Calculations on Ca2NCl in P6_3/mmc, #194 with MACE-MPA-0 (machine-learned potential) yield a formation energy of -1.64 eV/atom.
With DFT-HSE06, we obtain for F_i⁰ in CdZn5SeTe5 in P3m1, #156 (36-atom host supercell) a calculated maximum bandgap in the neighbourhood of the Fermi energy of 2.136 eV and a calculated gap between the highest occupied and lowest unoccupied levels of 0.000 eV.
With DFT-PBEsol, we obtain for Bi_Nb in Nb3Au in Pm-3n, #223 (1-in-24 replacement) a density of states within about 0.4 eV of the Fermi energy of 1.064 states/eV per atom.
With r²SCAN+SOC, we obtain for a (11-20) slab of ScHfN in P3m1, #156 (6.4 Å thick) (remark: doubtful: it includes the strain energy of another functional's geometry) a surface formation energy of 1.99 J m-2.
With DFT-r2SCAN, we obtain for a (0001) thin film of NiCu2Al2 (slab thickness of about 10 Å, indexed in the ordered cell, Al atoms nearest the surface replaced with Mg) (remark: doubtful) a largest single-site spin moment (m_max) of 0.216 μ_B.
Calculations on AuCu4Si in C2/m with DFT-r2SCAN yield an a-axis length of 6.234 Å, a unit cell dimension b of 15.84 Å and a c-axis length of 4.363 Å.
With GW (G₀W₀@r²SCAN), we obtain for the (111) surface of Mg2C in Fm-3m (18.8 Å film) a calculated smallest direct gap of 1.750 eV.
With DFT (LDA), we obtain for a (100) slab of ordered Ga0.6Al0.4P in C2, #5 (17.2 Å thick) (remark: doubtful: it includes the strain energy of another functional's geometry) a surface formation energy of 1.52 J m-2.
With DFT-r2SCAN, we obtain for a (010) slab of Cd5S3SeTe in Imm2, #44 (6.4 Å thick) a conduction band minimum below the vacuum level of 3.99 eV.
Calculations on Cu substituting for Ni (next to 6 Au, 2 In and 3 Ni) in Ni2AuIn2 in P3m1 (1 in 12) with DFT-r2SCAN yield an a-axis length of 4.313 Å, a c-axis length of 10.55 Å, an average distance from the dopant site to its 11 nearest neighbors of 2.722 Å and a change in average atomic volume of 0.371 %.
With DFT-r2SCAN, we obtain for Vac_N⁰ (site 6 of 6) in Sc3In2GaN6 in Amm2, #38 (24-atom supercell, referenced to the pure elements) an E_f of 3.17 eV.
With DFT-r2SCAN, we obtain for the (001) surface of KInS in Cmcm (9.0 Å film) a nearest-neighbor distance averaged over all atoms of 2.775 Å, a film thickness measured between the outermost atomic centers of 6.302 Å and a shortest interatomic contact of 2.597 Å.
With optPBE-vdW, we obtain for L10 CoPt in P4/mmm a density of states within about 0.4 eV of the Fermi energy of 1.188 states/eV per atom, a spin polarization around the Fermi energy of -52.61 % and a largest single-site spin moment (m_max) of 1.802 μ_B. In the lab, CoPt (P4/mmm) shows an ordered moment of 1.7 μB (for Co, on a powder).
Calculations on Nb_U in UPd2Ga in Pnma, #62 (25% Nb-doped) with MVS yield a density of states within about 0.4 eV of the Fermi energy of 0.733 states/eV per atom, a spin polarization around the Fermi energy of 27.72 %, a total magnetic moment per cell of 8.775 μ_B and a largest single-site spin moment (m_max) of 2.747 μ_B.
Calculations on a (010) slab of IrN2 in P2_1/c, #14 (4.9 Å thick) with rMS-RPBEl yield a calculated band gap of 0.00 eV.
Calculations on La6BiAs3Te2 in P-1, #2 with DFT-HSE06 yield a density of states within about 0.4 eV of the Fermi energy of 0.317 states/eV per atom.